Calculated properties

We ran r²SCAN on CdSmCsSe3 (Cmcm) and found that its formation energy is -1.6 eV atom⁻¹. We ran vdW-DF3-opt2 on rock-salt CaSe and found that its formation energy is -2.1 eV atom⁻¹. In the lab, CaSe (Fm-3m) shows a formation enthalpy of -368.4 kJ/mol. We ran vdW-DF-cx on spinel Fe2MnO4 and found that its formation energy is -1.4 eV atom⁻¹. Measurements on it find a formation enthalpy of -1226.3 kJ/mol (298 K). We ran HSE06 on In2HgS4 thiospinel and found that its formation energy is -0.6 eV atom⁻¹. When tetragonal MgH2 is calculated with AM05, the formation energy is -0.1 eV atom⁻¹. Experimentally, MgH2 (P42/mnm) has a formation enthalpy of -76.1 kJ/mol (298 K). We ran PET-OMATPES (a learned potential that was trained on r2SCAN), at its own relaxed structure and not DFT's on 3R-InSe and found that its formation energy is -0.7 eV atom⁻¹. Measurements on it find a formation enthalpy of -118 kJ/mol, or -0.611 eV per atom (at 298 K). When tetragonal zircon BiVO4 (I41/amd) is calculated with rev-vdW-DF2, the formation energy is -2.1 eV atom⁻¹. When α-Fe2SiO4 is calculated with PBE0, the formation energy is -2.2 eV atom⁻¹. In experiments on it, the formation enthalpy is -2.189 eV/atom (298.15 K, third-law analysis of measured equilibria and calorimetry). We ran r2SCAN0 on andradite (Fe2Ca3Si3O12) and found that its formation energy is -3.0 eV atom⁻¹. Experiment gives Fe2Ca3Si3O12 (Ia-3d) a formation enthalpy of -2.9866 eV/atom (andradite, 298 K, calorimetry and phase equilibria). We ran PET-OMATPES (a learned potential that was trained on r2SCAN), at its own relaxed structure and not DFT's on tiemannite (HgSe) and found that its formation energy is -0.2 eV atom⁻¹. Measurements on it find a formation enthalpy of -10.35 kcal/mol (298 K). When ZrB12 (Fm-3m) is calculated with LAK, the formation energy is -0.2 eV atom⁻¹. When spinel In2CdS4 is calculated with r²SCAN, the formation energy is -0.8 eV atom⁻¹. We ran r2SCAN0 on A15 IrCr3 and found that its formation energy is 0.1 eV atom⁻¹. We ran r2SCAN+rVV10, corrected for spin-orbit coupling on tetragonal Heusler SnFeRh2 and found that its formation energy is -0.4 eV atom⁻¹. When forsterite (Mg2SiO4) (Pnma) is calculated with revPBE, the formation energy is -2.7 eV atom⁻¹. Experiment gives it a formation enthalpy of -2175.7 kJ/mol (forsterite, 298 K). We ran PET-OMat (a learned potential that was trained on PBE), at its own relaxed structure and not DFT's on KOH (P2_1/c) and found that its formation energy is -1.3 eV atom⁻¹. Experimentally, KOH (P21/m) has a formation enthalpy of -102.02 kcal/mol (291 K).